| compound | space group | case | functional | volume [Å³/atom] | experiment |
|---|---|---|---|---|---|
| Cu4AlInS6 | Cm, No. 8 | -1% uniaxial strain parallel to [001] | HISS | 19 | - |
| ScHf2Ru9 | R-3m | - | r²SCAN | 16 | - |
| Ga2S3 | I41md | -2% uniaxial strain along [001] | HSE | 24 | unstrained Ga2S3 (Cc): volume 21.34 Å³/atom (294 K, diffraction) |
| As2TeSeBr2 | Pm, No. 6 | Pm-type order, 62% pairs of dissimilar atoms | rVV10 | 30 | - |
| Nb3W6Ta2Mo | Immm, No. 71 | - | HISS | 16 | - |
| C5H5FIN | P21/m, No. 11 | - | HSE06+D3 | 14 | - |
| InTa3Bi5 | P6/mmm | -3% biaxial strain in the (10-10) plane | r²SCAN | 28 | - |
| In2BP2As | Cm, No. 8 | - | PET-MAD-S 1.6 (machine-learned potential) | 21 | - |
| MoCo7 | P-6m2, No. 187 | - | EAM (force field) | 12 | - |
| Au3Cu7 | C2/m, No. 12 | - | GGA-PBEsol | 13 | - |
| CdMg2S2Se | R3m, No. 160 | - | PET-OMAD-S (machine-learned potential) | 24 | - |
| Mg2HgBeTe4 | P3m1, No. 156 | - | WC | 31 | - |
| Mn2Fe3In3 | Pmmm, No. 47 | - | MACE-MPA-0 (machine-learned potential) | 16 | - |
| Ir2PbGa2 | P63/mmc | - | r²SCAN | 19 | - |
| rock-salt tantalum carbide | Fm-3m, No. 225 | - | HSE | 11 | volume 11.04 Å³/atom (diffraction) |
| Lu3O8 | P-62m, No. 189 | - | LDA+U | 13 | - |
| Sc4In3N7 | I4/mmm, No. 139 | (001) biaxial strain, ε = -1% | PET-MAD-S 1.6 (machine-learned potential) | 12 | - |
| LiLuNiSn | F-43m, No. 216 | - | LDA | 16 | - |
| Mg2Sc6O | Fm-3m | -1.2% biaxial strain in the (001) plane | GGA-PBEsol | 20 | - |
| ZrTi6C2N5 | Cm, No. 8 | -3% uniaxial strain parallel to [010] | PET-OMat-S (machine-learned potential) | 10 | - |
| dicobalt boride | I4/mcm, No. 140 | -0.5% uniaxial strain parallel to [110] | PET-OMat-S (machine-learned potential) | 9 | unstrained Co2B (I4/mcm): volume 8.85 Å³/atom (diffraction) |
| Ti2RuNiBi2 | I-42d | -0.8% biaxial strain in the (001) plane | r²SCAN | 19 | - |
| wolframite-type nickel molybdate | - | - | PET-OMat-S (machine-learned potential) | 11 | - |
| CaFeSb2O6 | R3, No. 146 | - | r²SCAN | 14 | - |